r²SCAN gives AcRuO3 in Pm-3m (remark: the magnetic order is undecided) a maximum atomic magnetic moment μ_max of 0.52 Bohr magnetons, a Js of 0.00 T, an abs(P(EF)) of 0.00 % and a min(E_non-FM) − EFM of -3 meV per magnetic atom.
r2SCANh gives Sr27Se20S6 in Immm, #71 a calculated bandgap of 0.37 eV.
r2SCAN+U gives Ga2Fe4O9 in C2/m, #12 a formation energy with respect to competing phases of 30 meV/atom.
r²SCAN gives Y4Sc5Zr2Rh9B16 in P-6m2 an atomic volume of 12.7 Å^3/atom.
r²SCAN predicts that anti-Ruddlesden-Popper Ca4Sb2O in I4/mmm, #139 has a shear modulus G of 37 GPa and a modulus of elasticity of 90 GPa.
r2SCAN+U predicts that Cu2Ag2O3 in I41/amd, #141 has a magnetic moment per atom of 0.00 Bohr magnetons per atom.
r2SCAN+U gives Sr2LaFe3O9 in P-3c1 a maximum atomic magnetic moment μ_max of 3.72 Bohr magnetons, a Js of 0.00 T and a min(E_non-FM) − EFM of -15 meV per magnetic atom. In experiments on Sr2LaFe3O9 (P-3c1), the ordered moment is 3.28 μB (for Fe, 5 K, neutron powder diffraction).
r2SCAN+rVV10 gives Sn3SiO5 in C2, #5 an atomic volume of 15.7 Å^3/atom.